Computed values

Q: What does r²SCAN give for orthorhombic-I ZrO₂?
A: The mean Zr Bader volume is 9.9 Å3 and the mean O Bader volume is 12.0 Å3.

Q: What does r²SCAN give for Sr₂PtAgZn₆ [C2/m]?
A: The lightness (L*) is 85, the a* value is -1, the yellowness (b*) is 4 and the chroma C* is 4.

Q: What does HSE give for NaTlTiF₆ [P312]?
A: The computed band gap is 5.0 eV.

Task: estimate the r²SCAN result for Pa₄PuO₁₀ [R-3m].
Answer: bulk resistivity times mean free path along the axis where the product is largest 168 ×10⁻¹⁶ Ω m² and spin polarisation of the current 100 %

Q: What does r²SCAN give for V₂Ga [Pnma]?
A: The mean V Bader volume is 12.3 Å3 and the mean Ga Bader volume is 17.4 Å3.

Q: What does r²SCAN+rVV10 give for Bi₃AlSe₆ [Cmc2₁]?
A: The hole effective mass along c is 0.36 m_e, the m*h,a is 2.8 m_e and the hole effective mass along the b axis is 4.4 m_e.

Q: What does r²SCAN give for Ac₃AuO₆ [P2/m]?
A: The E(VB) − E(VB−1) is 0.12 eV.

Q: What does r²SCAN+rVV10 give for Ag₂InTe₃ [Cc]?
A: The second-order elastic constant C11 is 61.7 GPa, the second-order elastic constant C12 is 39.5 GPa, the second-order elastic constant C13 is 38.7 GPa, the second-order elastic constant C22 is 61.6 GPa, the second-order elastic constant C23 is 37.7 GPa and the second-order elastic constant C33 is 62.1 GPa.

Q: What does r²SCAN give for AcMgZn₂In [I-4m2]?
A: The 6d-projected local density of states at the Fermi level per eV per actinium atom is 1.23, the 5f-projected local density of states at the Fermi level per eV per actinium atom is 0.12, the 3d-projected local density of states at the Fermi level per eV per zinc atom is 0.013, the 5s-projected local density of states at the Fermi level per eV per indium atom is 0.018 and the 5p-projected local density of states at the Fermi level per eV per indium atom is 0.38.

Q: What does r²SCAN give for La₃Pt₇Ag₂ [R-3m]?
A: The spectral reflectance R(λ) at 450 nm is 53 %, the spectral reflectance R(λ) at 550 nm is 57 %, the spectral reflectance R(λ) at 633 nm is 59 % and the spectral reflectance R(λ) at 650 nm is 58 %.

Task: estimate the r²SCAN result for Zr₆CON₂ [R3].
Answer: volume-normalized absorption cross section of a small nanosphere in water (400–700 nm) 16 μm²/μm³ and volume-normalized absorption cross section of a small nanosphere in water (700–1350 nm) 6.8 μm²/μm³

Task: estimate the r²SCAN result for HfTiSnO6 [P42nm].
Answer: E(VB) − E(VB−1) 0.29 eV

Task: estimate the r²SCAN+rVV10 result for CaY2Sb2 [P4/mbm].
Answer: electric field gradient (EFG) Vzz at calcium nuclei -1.01 ×10²¹ V/m², EFG asymmetry parameter η at the Ca site 0.00, absolute value of eQV_zz/h at the calcium nucleus 0.997 MHz, highest Ca NQR frequency 0.214 MHz, electric field gradient (EFG) Vzz at yttrium nuclei -3.88 ×10²¹ V/m² and EFG asymmetry parameter η at the Y site 1

Measurements on MgZnO2 (alloy, P63mc) find a band gap of 4.5 eV (film).
Task: estimate the HSE result for MgZnO₂ [P3m1].
Answer: computed band gap 3.5 eV

Task: estimate the HSE result for C₁₄H₁₀CuO₄ [P2₁/c].
Answer: computed smallest direct gap 3.06 eV

Task: estimate the r²SCAN result for Y₂CoAu [P4/mmm].
Answer: ħω_p 4.00 eV, RMS Fermi velocity 5.17 ×10⁵ m/s, interconnect figure of merit ρλ 17.3 ×10⁻¹⁶ Ω m², lowest Drude plasma frequency 2.29 eV, maximum plasma energy ħω_p 4.62 eV and figure of merit ρλ along the optimal transport axis 13.6 ×10⁻¹⁶ Ω m²